Computed values

r2SCAN+rVV10 predicts that pyrite-type manganese diselenide has a cell volume per atom of 21.5 Å^3/atom. As measured, it has a volume of 22.02 Å³/atom (diffraction).
HSE06 gives rhombohedral Pt2 Rb1 S3 [#166] a computed band gap of 2.17 eV.
LDA predicts that trigonal Hf2 S3 Se1 [#156] has a theoretical density of 6.89 g cm⁻³.
r2SCAN predicts that orthorhombic Fe1 Mn1 O4 Sc1 [#74] has a theoretical density of 4.54 g cm⁻³, a decomposition energy (negative if stable) of 20 meV atom⁻¹ and an E_coh per atom of 5.86 eV/atom.
HSE06 predicts that orthorhombic Cu2 K1 Nb1 S4 [#40] has a computed band gap of 2.68 eV.
r2SCAN+rVV10 gives orthorhombic TaO2F (tantalum dioxide fluoride) [#51] a total magnetic moment per atom of 0.00 μB per atom.
r2SCAN predicts that hexagonal C3 N3 Rh1 Sr3 [#176] has a cell volume per atom of 18.5 Å^3/atom.
PBE predicts that orthorhombic F5 Fe1 O1 Zr1 [#74] has a cell volume per atom of 18.4 Å^3/atom.
optB86b-vdW predicts that tetragonal SnF4 (tin tetrafluoride) [#139] has a theoretical density of 4.83 g cm⁻³ and a decomposition energy (negative if stable) of -456 meV atom⁻¹. In experiments on it, the density is 4.78 g/cm³ (tetragonal).
PBE predicts that tetragonal B12 La3 O2 [#139] has a theoretical density of 4.84 g cm⁻³, a decomposition energy (negative if stable) of 225 meV atom⁻¹, an E_coh per atom of 6.39 eV/atom and a density of states at the Fermi level of 0.12 per eV per atom.
r2SCAN+rVV10 gives cubic Ag2HgBr4 (silver tetrabromomercurate(II)) [#227] a cell volume per atom of 28.3 Å^3/atom.
r2SCAN+U+rVV10 predicts that trigonal Ag1 Br6 Mn1 Ru1 [#149] has a maximum magnetic moment on an individual atom of 4.52 μB, a magnetic polarization J of 0.00 T and an energy of the lowest non-ferromagnetic order relative to the ferromagnetic state of -2.7 meV per magnetic atom.